Q: What does DFT-PBE give for Al2GaSb2As (P3m1, No. 156)?
A: The calculated band gap is 0.00 eV.

Q: What does DFT-PBE give for Ag2TlAsO4 (I-42m, No. 121)?
A: The calculated band gap is 1.58 eV.

Task: estimate the DFT-PBEsol result for a sheet of MoTe2.
Answer: calculated band gap 1.21 eV

Task: estimate the PBE0@PBE result for Ga3P2As (P-4m2, No. 115) (under uniaxial strain of +0.75% in the [100] direction).
Answer: calculated band gap 2.70 eV

Task: estimate the HSE06@PBE result for orthorhombic-II hafnium(IV) oxide.
Answer: calculated band gap 5.18 eV
In experiments on HfO2 (phase not stated), the band gap is 5.65 eV (indirect).

Q: What does DFT (LDA) give for wurtzite cadmium(II) telluride (P6_3mc, No. 186)?
A: The calculated band gap is 0.70 eV.
Experiment gives CdTe (P63mc) a band gap of 1.47 eV (film, UV-Vis absorption).

Task: estimate the B3LYP result for PtKCsF6 (F-43m, No. 216) (uniaxial [111] strain of +3%, laterally clamped).
Answer: calculated band gap 5.12 eV

Q: What does HSE03 give for Th2N2Se (I4/mmm, No. 139) (at the lattice parameters of Th2N2Te)?
A: The calculated band gap is 2.42 eV.

Task: estimate the DFT-PBEsol result for Sn2PbBaO6 (P4/mmm, No. 123).
Answer: calculated band gap 1.07 eV

Q: What does DFT-PBE give for WMoSTe3 (P3m1) (remark: doubtful: the gap is so narrow that the bands may be crossed or inverted)?
A: The calculated band gap is 0.12 eV.

Task: estimate the hybrid DFT (HSE06) result for ordered Hf0.5Ti0.5O2 (P-4m2, No. 115) (3 GPa).
Answer: calculated band gap 3.97 eV
When Hf0.5Ti0.5O2 (orthorhombic, Pbcn) is measured, the optical gap is 3.42 eV (nanostructure, nanocrystalline sputtered film, allowed indirect transition, optical transmission).

Task: estimate the r2SCAN+rVV10 result for CrInBr3 (P2_1/c, No. 14) ((001) in-plane biaxial strain of -1.5%, no out-of-plane cell relaxation).
Answer: calculated band gap 0.70 eV